DFT results

PbLi₂GeS₄ (space group I4̄2m) by PBEsol → formation energy -0.83 eV/atom
olivine FeLiPO₄ by LDA (remark: in its own antiferromagnetic order) → magnetic moment 0.00 μB/atom [measured: saturation moment per atom 0.6286 μB (orthorhombic olivine, single crystal, in a saturating field, 5 K, pulsed-field magnetization)]
FeOCl (space group Pmmn), on the r2SCAN+U+rVV10 structure by PBE0 → theoretical least direct gap 3.70 eV
L12 Mn3Ir (space group Pm-3m) by PBEsol → volume 11.9 Å³/atom
orthorhombic HfPbO₃ (space group Pbam) by PBE0 → theoretical least direct gap 4.58 eV [measured: band gap 3.4 eV (perovskite, optical measurement)]
rock-salt LiI by HSE06+D3 → isotropic shear modulus 18.7 GPa, isotropic Young's modulus 45.0 GPa, isotropic Poisson's ratio 0.206, elastic constant C11 50.3 GPa, elastic constant C12 13.2 GPa, elastic constant C13 13.2 GPa [measured: shear modulus 10.89 GPa (rock salt, single crystal, 295 K, Hill average of single-crystal constants, ultrasonic pulse), Young's modulus 27.45 GPa (NaCl structure, polycrystal, 298 K, Voigt-Reuss-Hill average of single-crystal constants, from single-crystal elastic constants), Poisson's ratio 0.264 (single crystal, 300 K), C11 29.22 GPa (295 K, adiabatic constant), C12 14 GPa (rock salt, single crystal)]
dolomite CaMg(CO3)2 (space group R-3) by vdW-DF-cx → volume 10.7 Å³/atom [measured: volume 10.65 Å³/atom (diffraction)]
NbKO₃ (space group Pm3̄m) by PBE0 → bulk modulus 203 GPa [measured: NbKO3 (Amm2): bulk modulus 142 GPa (high-pressure X-ray diffraction)]
BaV₂O₆·H₂O (space group P2₁2₁2₁) by vdW-DF-cx → formation energy -2.29 eV/atom
fcc Ag by BEEF-vdW → volume 18.7 Å³/atom [measured: volume 17.05 Å³/atom (293 K, diffraction)]
AuCl3 (space group P21/c) by HSE06+D3 → formation energy -0.31 eV/atom [measured: formation enthalpy -121 kJ/mol (298 K)]
ZnCaOS (space group P6₃mc) by optB86b-vdW → lattice constant a 3.746 Å, lattice constant c 11.332 Å [measured: a = 3.757 Å (hexagonal)]
alpha-As₂Te₃ (space group C2/m) by r2SCAN+rVV10 → volume 29.3 Å³/atom [measured: volume 28.35 Å³/atom (300 K, diffraction)]
Tl3TaS4 (space group I-43m), on the r2SCAN+rVV10 structure by HLE17 → theoretical band gap 2.96 eV [measured: optical gap 2.6 eV (optical transmittance edge)]
orthorhombic FeGdO₃ by r2SCAN0 → isotropic shear modulus 97.4 GPa, isotropic Young's modulus 252 GPa, isotropic Poisson's ratio 0.295, elastic constant C11 316 GPa, elastic constant C12 149 GPa, elastic constant C13 154 GPa
orthoferrite FeTbO₃ by PBEsol → static dielectric constant 56.0 [measured: static permittivity 22.6 (orthorhombic perovskite, single crystal, along b, 300 K, infrared reflectivity fit)]